DFT results

formula, space group, case, functional, remark, result, lab value
LiV3O8 (lithium trivanadate), P21/m, -, revPBE+D3, -, lattice parameter a 6.624 Å; cell parameter along the b axis 3.555 Å; unit-cell edge length c 11.771 Å; unit-cell angle β 104.46 degrees, -
scheelite-type strontium tungstate, -, -, SCAN, -, mean atomic volume 14.4 Å^3/atom, -
FeGe(OH)6, P1, -, PBEsol, -, mean atomic volume 7.3 Å^3/atom, -
Ru2MnGe, Fm-3m, -, r²SCAN+D4, in its own antiferromagnetic order, magnetization M 0.00 μB per atom, -
L12 PtCu3, -, -, LAK, -, formation energy -0.18 eV per atom, formation enthalpy -43.2 kJ/mol
Yb2CdS4, Fd-3m, -, r2SCAN, -, Yb spin magnetic moment m_s 0.76 μ_B, -
Cs2Cd3Te4, Ibam, -, HSEsol, -, formation energy -0.83 eV per atom, -
stibnite antimony trisulfide, Pnma, -, RPBE, it relaxed far from the starting structure, high-frequency dielectric constant 7.01, "electronic permittivity 7.2 (in the basal plane, 320 K, infrared reflectance)"
galena (PbS), Fm-3m, -, vdW-DF3-opt2, -, calculated direct band gap 0.37 eV, "smallest direct gap 0.41 eV (rocksalt, 300 K)"
BaMgF4 (barium magnesium fluoride), Cmc21, -, "BLYP, Reuss's bound, as under hydrostatic pressure", -, bulk elastic modulus 53 GPa, "bulk modulus 60.65 GPa (orthorhombic, 293 K, adiabatic, Hill average of measured single-crystal constants, ultrasonic pulse)"
C15 HoIr2, -, -, LDA, -, lattice parameter a 7.415 Å, a = 7.49 Å (C15 Cu2Mg type)
Cs2MgGe3Se8, P212121, -, r2SCAN, -, formation energy -0.85 eV per atom, -
dolomite CaMg(CO3)2, R-3, -, PBE, "of the electrons alone, at long wavelengths", refractive index (RI) 1.66; optical anisotropy Δn 0.187, "refractive index 1.6 (dolomite, average index), size of the birefringence 0.18 (dolomite, single crystal)"
brucite Mg(OH)2, P-3m1, -, PBE, -, formation energy -1.72 eV per atom, "formation enthalpy -925 kJ/mol, or -1.92 eV/atom (trigonal)"
wurtz-stannite Cu2MgSiS4, -, on the r2SCAN structure, r²SCANh, -, calculated direct band gap 2.95 eV, band gap 3.2 eV (orthorhombic)
B2 zirconium cobalt, -, -, LDA, -, mean atomic volume 15.0 Å^3/atom, volume 16.29 Å³/atom (diffraction)